cubic CsCdCl3 [Pm-3m, #221] by vdW-DF-C09 (remark: without LO-TO splitting) -> highest zone-center phonon 244 cm-1
HfSiO4 [Cmmm] by DFT-LDA (remark: without LO-TO splitting) -> highest zone-center phonon 871 cm-1 [measured: HfSiO4 (I41/amd): highest zone-centre phonon = 1018 cm⁻¹ (Raman spectroscopy)]
MnFeNi2 [C2/m, #12] by MACE-MPA-0 (machine-learned potential) (remark: not the ground state; without LO-TO splitting) -> highest zone-center phonon 251 cm-1
ScSi2TaO8 [I-4m2, #119], (110) in-plane biaxial strain of +1.5%, no out-of-plane cell relaxation by DFT (PBEsol) (remark: without LO-TO splitting) -> highest zone-center phonon 989 cm-1
ZnSe by Stillinger-Weber (force field) (remark: without LO-TO splitting) -> highest zone-center phonon 338 cm-1 [measured: highest zone-centre phonon = 207 cm⁻¹ (zincblende, Raman scattering)]
MgHgZn2Te4 [P-4m2, #115], uniaxial strain ∥ [100]: -0.75% by DFT (PBE) (remark: without LO-TO splitting) -> highest zone-center phonon 271 cm-1
Mg2SSe [P3m1, #156], under an applied pressure of 4 GPa by DFT (PBE) (remark: without LO-TO splitting) -> highest zone-center phonon 357 cm-1
Mg5S2Se2Te [R3m, #160] by PET-OMat-S (machine-learned potential) (remark: without LO-TO splitting) -> highest zone-center phonon 374 cm-1
ZrRuN2 [R-3m, #166], uniaxial strain ∥ [11-20]: +3% by DFT (PBEsol) (remark: without LO-TO splitting) -> highest zone-center phonon 607 cm-1
SrAlSn [P-6m2, #187] by PET-OMat-S (machine-learned potential) (remark: without LO-TO splitting) -> highest zone-center phonon 323 cm-1
PbO [P4/nmm, #129], same cell size and shape as SnO by DFT-LDA (remark: without LO-TO splitting) -> highest zone-center phonon 501 cm-1
InAlSb2 [P3m1, #156] by PET-OMat-S (machine-learned potential) (remark: without LO-TO splitting) -> highest zone-center phonon 290 cm-1
wurtzite InSb by DFT (PBE) (remark: without LO-TO splitting) -> highest zone-center phonon 166 cm-1 [measured: InSb (zinc blende, F-43m): highest zone-centre phonon = 180 cm⁻¹ (Raman spectroscopy)]
A15 Nb3Pt [Pm-3n, #223], under an applied pressure of 8 GPa by DFT (PBEsol) (remark: without LO-TO splitting) -> highest zone-center phonon 291 cm-1
HgCdSeTe [P3m1, #156], same cell size and shape as HgZnSeTe by DFT-LDA (remark: without LO-TO splitting) -> highest zone-center phonon 215 cm-1
YScN2 [C2/m, #12] by PET-MAD-S 1.6+D3(BJ) (machine-learned potential) (remark: without LO-TO splitting) -> highest zone-center phonon 622 cm-1
CdHgS2 [P3m1, #156] by DFT (PBE) (remark: without LO-TO splitting) -> highest zone-center phonon 275 cm-1
Zn2SSe [P3m1, #156] by DFT (PBEsol) (remark: without LO-TO splitting) -> highest zone-center phonon 332 cm-1
ScAlN2 [R-3m, #166] by PET-OMat-S (machine-learned potential) (remark: without LO-TO splitting) -> highest zone-center phonon 721 cm-1
AuCuSn2 [Pmma, #51] by PET-OMat-S (machine-learned potential) (remark: without LO-TO splitting) -> highest zone-center phonon 191 cm-1
SrMg2Pb [P4/mmm, #123] by PET-MAD-S 1.6 (machine-learned potential) (remark: doubtful: it relaxed to a cell whose proportions differ from the given one's by over 8%; without LO-TO splitting) -> highest zone-center phonon 186 cm-1
Co2PtPdNi4 [Pmmm] by MACE-MPA-0 (machine-learned potential) (remark: without LO-TO splitting) -> highest zone-center phonon 233 cm-1
La2GaAlO6 [P4/mmm, #123] by PET-OMat-S (machine-learned potential) (remark: without LO-TO splitting) -> highest zone-center phonon 665 cm-1
In2NP [P3m1, #156], sheared by +1.5% between the [1-100] and [0001] axes by DFT (PBE) (remark: without LO-TO splitting) -> highest zone-center phonon 467 cm-1